First-principles data

Task: estimate the HSE06 result for Zn₃PtSn₈ (Pm-3m) (remark: without LO-TO splitting).
Answer: highest optical phonon frequency at Γ 150 cm⁻¹

Q: What does HSE06 give for SrCaAu₂Ga₂ (P-3m1) (+1.5% uniaxial deformation along [1-100])?
A: The volume is 23.5 A^3/atom.

Q: What does r²SCAN give for Rb₂LiIrI₆ (P-3m1) (P = 2 GPa)?
A: The calculated direct band gap is 1.588 eV.

Q: What does HSE06+D3(BJ) give for HfSe₃ (P2₁/m) (+0.75% shear deformation between [100] and [010]) (remark: without LO-TO splitting)?
A: The highest optical phonon frequency at Γ is 300 cm⁻¹.
In the lab, unstrained HfSe3 (P21/m) shows a highest zone-centre phonon of 296 cm⁻¹ (Ag diatomic Se-Se stretch, Raman).

Task: estimate the PET-MAD-S 1.6 (machine-learned potential) result for RaBa₂Se₃ (P-3m1).
Answer: volume 37.6 A^3/atom

Task: estimate the TPSS result for Cs₂Mg₂PSb (P4mm).
Answer: CBM effective mass 0.35 m0

Q: What does PET-OMat-S (machine-learned potential) give for MgFe₂O₃ (C2/m) (P = 3 GPa) (remark: not the ground state; doubtful)?
A: The volume is 10.1 A^3/atom.

Task: estimate the OFR2 result for MoP (P-6m2) (+1.6% uniaxial deformation along [1-100]).
Answer: DOS within ~0.2 eV of EF 0.413 states/eV per atom, average electron speed at the Fermi level 5.878 10⁵ m/s, strain-induced change in total energy 3.046 meV per atom and stress along the uniaxial loading direction (positive for tension) 4.442 GPa

Q: What does HSEsol give for Fe5NiGa2 (I4/mmm) (remark: doubtful: the cell isn't fully relaxed)?
A: The calculated band-gap energy is 0.00 eV.

Q: What does HSE12s give for Y₂HfZrSb₂ (Immm)?
A: The volume is 25.1 A^3/atom.

Q: What does BEEF-vdW give for KAuF₆ (R-3)?
A: The Debye temperature from elastic constants is 192.1 K.

Q: What does HSE06 give for TaSi₂ (Cmcm)?
A: The volume is 14.9 A^3/atom.
In experiments on TaSi2 (P6422), the volume is 14.47 Å³/atom (diffraction).